Calculated properties

Calculations on the Hᵢ× defect in Y₂RuNiGa₄ (Amm2, no. 38) (32-atom simulation cell) with r²SCAN yield a maximum host-atom displacement of 0.207 Å.
With r²SCAN, we obtain for a neutral Ne interstitial in Hf3N (P6322) (24-atom cell, Hf-rich) an energy of formation of 4.90 eV.
Calculations on CaSe₂O₅ (calcium diselenite) (C2/c, no. 15) with r2SCAN+D3(BJ) yield an average volume per atom of 15.5 A^3/atom. Measurements on CaSe2O5 (Pbca) find a volume of 14.98 Å³/atom (diffraction).
With SevenNet-l3i5 (machine-learned potential), we obtain for the Mg(Zn) defect (next to 2 Cu and 10 Zn) in CuZn₈ (I4/mmm, no. 139) (site fraction 1/24) a ΔE_sub of -0.18 eV.
Calculations on a CdZn₂Se₂Te(112̄0) slab (P3m1, no. 156) (6.3 Å thick film) with HSE yield an average distance from each atom to its closest neighbor of 2.483 Å, a distance between the top and bottom atomic planes of the slab of 4.732 Å and a minimum atomic pair distance r_min of 2.392 Å.
Calculations on the Rh(Sn)× defect (next to 5 Ca, 2 Pd, 1 Rh and 4 Sn) in Ca₂RhPdSn₄ (Amm2, no. 38) (relative to the pure elements, supercell of 32 atoms) with HSE (remark: doubtful: it includes the strain energy of another functional's geometry) yield an energy of formation of 0.60 eV.
With r²SCAN, we obtain for an AgPbAsS₃(001) slab (P2₁/c, no. 14) (7.2 Å thick film) an E_vac − E_CBM of 3.67 eV.
Calculations on the Ga(Ag)× defect in CaAg₃Ga₂ (P6/mmm, no. 191) (36-atom simulation cell) with optB88-vdW yield a D(E) averaged from about 0.4 eV below to about 0.4 eV above E_F of 0.405 states/eV per atom.